DFT results

DFT-PBE gives ordered AlP0.5As0.5 (P3m1) (at 1.5 GPa) a volumetric strain of -1.914 %.
DFT-PBEsol predicts that Ti2SO (Imm2) (+2% uniaxial strain along [100]) has a volume of 12.2 Å3/atom.
MACE-MPA-0 (machine-learned potential) gives Ga7AlP8 (P3m1) a formation enthalpy of -0.45 eV atom⁻¹.
MACE-MPA-0 (machine-learned potential) gives Cu2CdZn2O5 (R3m) (remark: without LO-TO splitting) a highest-frequency Γ mode without LO–TO splitting of 484 1/cm.
DFT-PBE gives CuSnO2 (I4mm) an electronic DOS in a window of about ±0.2 eV centered on the Fermi energy of 0.594 states/eV per atom, an average electron speed at the Fermi level of 2.914 10⁵ m/s and a spin polarization around the Fermi energy of -8.34 %.
SevenNet-0+D3(BJ) (machine-learned potential) gives SnO2 (C2221) a volume of 20.5 Å3/atom. In the lab, SnO2 (P42/mnm) shows a volume of 11.92 Å³/atom (diffraction).
DFT-PBEsol gives SnC (P63mc) (remark: doubtful) an εs of 13.9.
DFT-PBEsol predicts that ScCa2TaO6 (Pmm2) has a volume of 13.0 Å3/atom.
GFN1-xTB (tight binding) gives TiN (-2% uniaxial strain along [001]) a strain-induced change in total energy of 2.889 meV/atom and a tension-positive uniaxial stress of -5.606 GPa.
DFT-PBEsol gives In2NP (R3m) a volume of 20.1 Å3/atom.
rigid-ion Morse (force field) gives ZnSiO3 (R32) an elastic constant C44 of 44.24 GPa.
HSEsol predicts that Si4Ge3Sn (Pm) (-1.5% biaxial strain in the (100) plane) has a computed band gap of 0.19 eV.